HSE06@PBE predicts that K4ZnP2 (R-3m) (-0.5% (0001) biaxial strain) has a computed bandgap of 1.71 eV.
MS2 gives MgZnGa4O8 (F-43m) (in the MgZnAl4O8 lattice) a computed bandgap of 3.70 eV. When unstrained MgZnGa4O8 (alloy, Fd-3m) is measured, the band gap is 4.75 eV (optical absorption).
DFT (PBE) predicts that CoCuSn2 (P-6m2) has a computed bandgap of 0.00 eV.
HSE06@PBE gives ordered BeSe0.5S0.5 (P-4m2) a computed bandgap of 3.41 eV.
MS2 gives TaNbSe5 (Pmn21) a computed bandgap of 0.81 eV.
HSE06@PBE gives SnSi2O6 (C2/c) (-0.5% (100) biaxial strain) a computed bandgap of 5.17 eV.
DFT (r2SCAN) gives KZn4As3 (P4/mmm) a computed bandgap of 0.38 eV.
DFT (r2SCAN) gives PdAg (Pm) a computed bandgap of 0.00 eV.
PBEsol+D3 predicts that ordered Ga0.75Al0.25P (Amm2) (-2% (001) biaxial strain) has a computed bandgap of 1.30 eV.
PBE0 predicts that Pb3HfZrTiO9 (P3m1) (+2% biaxial strain in (0001), no Poisson relaxation) has a computed bandgap of 4.78 eV.
HSE06@PBE predicts that In3GaTeSe3 (P3m1) (+1.5% shear strain between [11-20] and [1-100]) has a computed bandgap of 0.62 eV.
DFT (PBEsol) predicts that HfSn3O8 (P2/m) (+1.2% (001) biaxial strain) has a computed bandgap of 1.46 eV.
PBE0+SOC predicts that NiAs-type BaO (P63/mmc) (+1% biaxial strain in the (0001) plane, other dimensions held) has a computed bandgap of 4.49 eV. Experimentally, unstrained BaO (Fm-3m) has a band gap of 4.2 eV (single crystal).
PW91 predicts that InGa2As3 (P3m1) (in the InGa2P3 lattice) has a computed bandgap of 0.31 eV.
DFT (PBEsol) gives Sn2Al (I4/mmm) (under uniaxial strain of -4.5% in the [110] direction, other dimensions fixed) a computed bandgap of 0.00 eV.
optB88-vdW gives PbSn4Se5 (I4/mmm) (+0.8% (001) biaxial strain) a computed bandgap of 0.00 eV.
DFT (PBE) predicts that Mo2Co2NiSi4 (P3m1) has a computed bandgap of 0.00 eV.
LAK predicts that Ag3In3Au2 (Pmm2) (at 4 gigapascals) has a computed bandgap of 0.00 eV.
GW (G₀W₀@PBEsol) predicts that YAl3Ga2N6 (P3m1) (-2.4% (0001) biaxial strain) has a computed bandgap of 1.11 eV.
hybrid DFT (HSE06) gives LuNbO4 (P-4m2) (at 5 gigapascals) a computed bandgap of 2.95 eV.
DFT (PBEsol) predicts that YTaO4 (P-4m2) has a computed bandgap of 2.32 eV. In experiments on YTaO4 (phase not stated), the optical gap is 5.0 eV (luminescence excitation spectrum).
hybrid DFT (HSE06) gives LiScCoH5 (P4/nmm) (+1.5% (001) biaxial strain) (remark: doubtful: the step to a band edge, which was taken from another method's bands, may not hold here) a computed bandgap of 1.25 eV.
DFT (PBEsol) predicts that Co2NiCu2 (Imm2) (+1% biaxial strain in the (010) plane, other dimensions held) has a computed bandgap of 0.00 eV.
HSE06@PBE predicts that SiO2 (C2) (+2% biaxial strain in the (001) plane) has a computed bandgap of 7.31 eV. In experiments on unstrained SiO2 (quartz, P3121), the band gap is 9.0 eV (approximate).